Computed values

rev-vdW-DF2 gives hafnium titanium bromide (HfTiBr₆) (P-31m, trigonal) an electronic density of states near the Fermi level (within about 0.2 eV) of 0.702 states/eV per atom and a spin polarization ratio near the Fermi energy of 82.78 %. HSE06 predicts that intermetallic BaCa₂Cd (Cmcm, orthorhombic) (remark: without LO-TO splitting) has a highest optical phonon frequency at Γ of 155 cm^-1. MACE-MPA-0 (machine-learned potential) gives B₅Al₃PSb₇ (Pmm2, orthorhombic) an average volume per atom of 21 Å³/atom. PET-MAD-S 1.6 (machine-learned potential) predicts that SnCs₂Cl₅Br (I4mm, tetragonal) (remark: without LO-TO splitting) has a highest optical phonon frequency at Γ of 292 cm^-1. vdW-DF2 gives MnGe2O5 (P-1) (remark: not the ground state) a calculated energy band gap of 0.5 eV. MACE-MPA-0+D3(BJ) (machine-learned potential) gives C₁₀H₂₂Cl₄Se₂Sn (C2/c, monoclinic) (under an applied pressure of 1 GPa) an average volume per atom of 12 Å³/atom. As measured, C10H22Cl4Se2Sn (C2/c) at ambient pressure has a volume of 11.67 Å³/atom (120 K, diffraction). PBEsol predicts that lanthanum nickel silicide (LaNi₄Si) (Cmmm, orthorhombic) has an electronic density of states near the Fermi level (within about 0.2 eV) of 0.622 states/eV per atom. PBEsol gives Sr2ZnF6 (I4/mmm) an electron band mass of 0.53 m_0.